First-principles data

crystal & symmetry & case & theory & remark & result & experiment \\
\hline
B2 TiRu & - & - & optB88-vdW & - & density of states within about 0.2 eV of the Fermi level 0.269 states/eV per atom; mean Fermi velocity 7.070 10⁵ m/s & - \\
hcp Re & - & - & PBE & - & density of states within about 0.2 eV of the Fermi level 0.871 states/eV per atom; mean Fermi velocity 5.368 10⁵ m/s & - \\
epsilon-HfH2 & I4/mmm & +1.6% biaxial strain in the (001) plane & r²SCAN & - & density of states within about 0.2 eV of the Fermi level 0.147 states/eV per atom; Drude plasma energy (mean over directions) 4.106 eV; Drude plasma energy (in the basal plane) 4.104 eV; Drude plasma energy (along c) 4.108 eV; resistivity times mean free path, ρλ (mean over directions) 19.72 10⁻¹⁶ Ω m²; resistivity times mean free path, ρλ (in the basal plane) 19.96 10⁻¹⁶ Ω m² & - \\
α-Ti & P6_3/mmc, #194 & - & PBE & - & density of states within about 0.2 eV of the Fermi level 1.039 states/eV per atom; mean Fermi velocity 2.584 10⁵ m/s & - \\
fcc Hf & - & - & r²SCAN & - & density of states within about 0.2 eV of the Fermi level 1.344 states/eV per atom; mean Fermi velocity 4.633 10⁵ m/s; Drude plasma energy (mean over directions) 6.095 eV; resistivity times mean free path, ρλ (mean over directions) 6.786 10⁻¹⁶ Ω m²; energy relative to the hcp structure 86.03 meV/atom & - \\
hexagonal InCu2Sb & P-6m2, #187 & - & PBEsol & - & density of states within about 0.2 eV of the Fermi level 0.299 states/eV per atom; mean Fermi velocity 10.04 10⁵ m/s; shear modulus (Hill average) 40.87 GPa; Young's modulus (Hill average) 107.0 GPa; elastic constant C11 136.4 GPa; elastic constant C12 83.42 GPa & - \\
hexagonal TaSbS2 & P-6m2, #187 & - & r²SCAN+SOC & - & density of states within about 0.2 eV of the Fermi level 0.251 states/eV per atom & - \\
AgAl & P213 & - & PBEsol & - & density of states within about 0.2 eV of the Fermi level 0.247 states/eV per atom & - \\
orthorhombic TiTa3 & Cmmm, #65 & - & PBEsol & - & density of states within about 0.2 eV of the Fermi level 1.594 states/eV per atom; mean Fermi velocity 3.467 10⁵ m/s; Drude plasma energy (mean over directions) 6.561 eV; resistivity times mean free path, ρλ (mean over directions) 5.355 10⁻¹⁶ Ω m² & - \\
hcp Cd & P6_3/mmc, #194 & +3% shear, axes [0001] and [11-20] & PBEsol+SOC & - & density of states within about 0.2 eV of the Fermi level 0.233 states/eV per atom; mean Fermi velocity 12.91 10⁵ m/s & - \\
bcc Li & - & external pressure of 1 GPa & r²SCAN & - & density of states within about 0.2 eV of the Fermi level 0.429 states/eV per atom; mean Fermi velocity 9.267 10⁵ m/s; Drude plasma energy (mean over directions) 7.119 eV; resistivity times mean free path, ρλ (mean over directions) 9.239 10⁻¹⁶ Ω m² & Li (Im-3m) at ambient pressure: plasma energy 6.4 eV (by fitting optical data) \\
4H-Ag & - & - & r²SCAN & - & density of states within about 0.2 eV of the Fermi level 0.261 states/eV per atom; mean Fermi velocity 14.39 10⁵ m/s; Drude plasma energy (mean over directions) 9.192 eV; Drude plasma energy (in the basal plane) 9.191 eV; Drude plasma energy (along c) 9.194 eV; resistivity times mean free path, ρλ (mean over directions) 8.553 10⁻¹⁶ Ω m² & Ag (Fm-3m): plasma energy 9.01 eV (Drude fit by eye to infrared optical constants), plasma energy 9.2 eV (Drude fit with constant interband permittivity), plasma energy 9.17 eV (Drude fit to measured dielectric function) \\
beta-Sn & I4_1/amd, #141 & - & r²SCAN & - & density of states within about 0.2 eV of the Fermi level 0.442 states/eV per atom; mean Fermi velocity 13.38 10⁵ m/s; Drude plasma energy (mean over directions) 9.053 eV; Drude plasma energy (in the basal plane) 9.310 eV; Drude plasma energy (along c) 8.516 eV; resistivity times mean free path, ρλ (mean over directions) 8.612 10⁻¹⁶ Ω m² & - \\
Al & - & - & PBE & - & density of states within about 0.2 eV of the Fermi level 0.390 states/eV per atom; mean Fermi velocity 14.97 10⁵ m/s & - \\
alpha-Ga & - & external pressure of 5 GPa & r²SCAN & - & density of states within about 0.2 eV of the Fermi level 0.154 states/eV per atom; Drude plasma energy (mean over directions) 5.528 eV; resistivity times mean free path, ρλ (mean over directions) 21.32 10⁻¹⁶ Ω m² & - \\
tetragonal LaCo2B2 & I4/mmm, #139 & +2% uniaxial deformation along [001] & PBEsol & - & density of states within about 0.2 eV of the Fermi level 0.441 states/eV per atom; Drude plasma energy (mean over directions) 3.887 eV; Drude plasma energy (in the basal plane) 3.625 eV; Drude plasma energy (along c) 4.365 eV; resistivity times mean free path, ρλ (mean over directions) 13.62 10⁻¹⁶ Ω m²; resistivity times mean free path, ρλ (in the basal plane) 15.30 10⁻¹⁶ Ω m² & - \\
hexagonal TaMoN2 & P6_3/mmc, #194 & - & RPBE & - & density of states within about 0.2 eV of the Fermi level 0.282 states/eV per atom & - \\
tetragonal HfVGe2 & P4/mmm, #123 & - & PBE & not the ground state & density of states within about 0.2 eV of the Fermi level 0.891 states/eV per atom; mean Fermi velocity 2.173 10⁵ m/s; spin polarisation near the Fermi level 62.08 %; largest spin moment on one atom 0.912 μB & - \\
C15 SrPd2 & - & - & r²SCAN+SOC & - & density of states within about 0.2 eV of the Fermi level 0.362 states/eV per atom & - \\
tetragonal Pt2Si & - & biaxial ε_∥ = +1.5%, (001) plane & r²SCAN & - & density of states within about 0.2 eV of the Fermi level 0.316 states/eV per atom; mean Fermi velocity 8.541 10⁵ m/s; Drude plasma energy (mean over directions) 7.034 eV; Drude plasma energy (in the basal plane) 6.090 eV; Drude plasma energy (along c) 8.616 eV; resistivity times mean free path, ρλ (mean over directions) 10.99 10⁻¹⁶ Ω m² & - \\
TiNi2Al & Fm-3m & - & RPBE & - & density of states within about 0.2 eV of the Fermi level 0.887 states/eV per atom; mean Fermi velocity 2.965 10⁵ m/s & - \\
fluorite-type PtGa2 & Fm-3m & - & PBEsol & - & density of states within about 0.2 eV of the Fermi level 0.378 states/eV per atom; mean Fermi velocity 10.62 10⁵ m/s; shear modulus (Hill average) 22.80 GPa; Young's modulus (Hill average) 64.62 GPa; elastic constant C11 150.9 GPa; elastic constant C12 119.3 GPa & - \\
AuCu3-type MgPd3 & - & - & LDA+SOC & - & density of states within about 0.2 eV of the Fermi level 0.929 states/eV per atom; mean Fermi velocity 3.351 10⁵ m/s & - \\
rhombohedral Sb & R-3m & +2% biaxial strain in the (0001) plane & optB88-vdW & doubtful & density of states within about 0.2 eV of the Fermi level 0.057 states/eV per atom & - \\